Simulation summary

r2SCAN run on rhombohedral gallium cobalt fluoride (GaCoF6) (space group R-3) (remark: doubtful: the run may have ended in a false, metastable or unconverged electronic or spin state) finished: N(E) within ~0.2 eV of EF = 0.653 states/eV per atom, DOS spin polarization near EF = -100 %
LDA run on cubic CaGeTe2 (space group Fd-3m) finished: enthalpy of formation = -0.83 eV/atom
r2SCAN run on tetragonal Pb2AgCuS2F2 (space group P-4m2) finished: unit cell dimension a = 3.998 Å, unit cell dimension c = 9.053 Å, ρ_calc = 7.895 g/cm³, average nearest-neighbor distance = 2.542 Å
PBEsol run on rhombohedral InGe3O6H3 (space group R3m) finished: average electron effective mass = 1.36 m₀
HSE06+D3 run on triclinic C10H15N3O8 (space group P1) finished: calculated minimum direct energy gap = 5.929 eV
HISS run on orthorhombic Nb-Pd compound Nb2Pd (space group Fmmm) finished: aggregate shear-wave velocity VS = 2.599 km/s, elastic Debye temperature θD = 341.3 K
LDA run on hexagonal ZnBrI (space group P63mc), at a pressure of 4 GPa finished: calculated minimum direct energy gap = 2.218 eV
r2SCAN run on K3Ag2AuAs2 (space group C2/m) finished: unit cell dimension a = 10.55 Å, lattice parameter b = 5.935 Å, unit cell dimension c = 7.978 Å, ρ_calc = 5.121 g/cm³, average nearest-neighbor distance = 2.884 Å, lattice angle β of the conventional cell = 118.0 degrees
revTPSS run on BaTaO3 (space group Pm-3m) finished: volume = 13.8 Å^3/atom
revM11 run on monoclinic magnesium chromium tantalum nitride (Mg2CrTaN4) (space group P2/m), under uniaxial strain of +1.5% in the [100] direction finished: largest single-site spin moment (m_max) = 2.931 μB
rev-vdW-DF2 run on trigonal Sn4SiS4Se6 (space group P3m1) finished: volume = 24.0 Å^3/atom
r2SCAN+SOC run on orthorhombic Mg-Ag-In compound Mg5Ag6In (space group Immm) finished: enthalpy of formation = -0.20 eV/atom
HSE06 run on ZrNbMo2Cr4C4 (space group I4mm), at 2.5 GPa finished: N(E) within ~0.4 eV of EF = 0.457 states/eV per atom
r2SCAN run on monoclinic Ru-Cu-Al compound RuCuAl4 (space group C2/m) finished: volume = 13.8 Å^3/atom
PET-OMat-S (machine-learned potential) run on rhombohedral Zr-W-Cr compound Zr2W3Cr (space group R-3m) finished: C44 = 64.88 GPa, ν (Hill average) = 0.334, aggregate compressional wave velocity VP = 4.911 km/s, aggregate shear-wave velocity VS = 2.453 km/s, elastic Debye temperature θD = 313.7 K
PET-MAD-S 1.6 (machine-learned potential) run on monoclinic Pb3Sn3S4Se2 (space group C2/m) finished: enthalpy of formation = -0.55 eV/atom
PBEsol run on Ta4Au (space group I4/m) finished: C33 = 266.6 GPa, C44 = 80.42 GPa, ν (Hill average) = 0.357, aggregate compressional wave velocity VP = 4.129 km/s, aggregate shear-wave velocity VS = 1.946 km/s, elastic Debye temperature θD = 251.0 K
PBEsol run on thiospinel CuRh2S4 (remark: doubtful: the average over energy may be far from the value at the Fermi level itself, and can even change the other way) finished: N(E) within ~0.4 eV of EF = 0.500 states/eV per atom
HSE06+D3 run on orthorhombic MnO3Cl (space group Cmc21), at a pressure of 6 GPa finished: longest Cl–X distance (X = first-shell neighbor) = 2.049 Å, volume strain εV = -26.54 %
PBEsol run on monoclinic Co-Sn compound Co2Sn3 (space group C2/m) finished: N(E) within ~0.4 eV of EF = 0.652 states/eV per atom, energy relative to the P63/mmc phase = 89.61 meV per atom
PBEsol run on tetragonal Li5CuO2Te (space group P4/mmm) (remark: doubtful) finished: direction-averaged hole mass mh (harmonic mean) = 0.413 m₀
LDA (VWN) run on trigonal iron nickel selenide (FeNiSe) (space group P-3m1) finished: magnetization M = 0.96 μB per atom
HSE06 run on tetragonal magnesium molybdate (space group P4/nbm) finished: calculated minimum direct energy gap = 3.449 eV, median of the optical transition energies = 8.192 eV [experimental value: MgMoO4 (C2/m): optical gap 4.97 eV (the energy at which the edge's Urbach tails converge, from 100 to 500 K, by optical absorption, on a single crystal)]
HSE06 run on gamma′-trinickel aluminide (space group Pm-3m) finished: magnetization M = 0.31 μB per atom [experimental value: saturation moment per atom 0.0563 μB (magnetization measurement)]
r2SCAN+D4 run on triclinic C4N5S3 (space group P-1), under uniaxial strain of -2% in the [010] direction finished: N(E) within ~0.4 eV of EF = 0.184 states/eV per atom, strain energy = 0.460 meV per atom, stress along the uniaxial loading direction (positive for tension) = -0.486 GPa
r2SCAN+rVV10 run on tetragonal Hf-Ti-Ag compound HfTiAg10 (space group I4/mmm), under uniaxial strain of +1% in the [001] direction finished: volume = 17.2 Å^3/atom
PBEsol+DMFT run on NbIrCo6 (space group P4/mmm) finished: long-time d-shell moment in the paramagnet (maximum over sites) = 0.444 μB, largest unscreened (instantaneous) d-shell local moment = 1.726 μB, mass enhancement factor = 1.591
RS-DDH run on CsNbCl6 (space group F-43m) finished: calculated minimum direct energy gap = 5.294 eV
r2SCAN run on BaTeWO6 (space group P3) (remark: doubtful: two programs disagree under PBEsol) finished: average electron effective mass = 1.39 m₀
LDA run on rock-salt cadmium oxide, +1% equibiaxial strain in (110) finished: N(E) within ~0.2 eV of EF = 0.233 states/eV per atom, average electron speed at the Fermi level = 2.288 10⁵ m/s
EAM (force field) run on hexagonal Mg-Cu compound MgCu5 (space group P-62m) finished: bulk elastic modulus = 104 GPa
r2SCAN run on triclinic CuFeBr2I2 (space group P1), +1% equibiaxial strain in (001) finished: largest single-site spin moment (m_max) = 3.728 μB, strain energy = 0.171 meV per atom, half-trace of the in-plane stress tensor (compression negative) = 0.077 GPa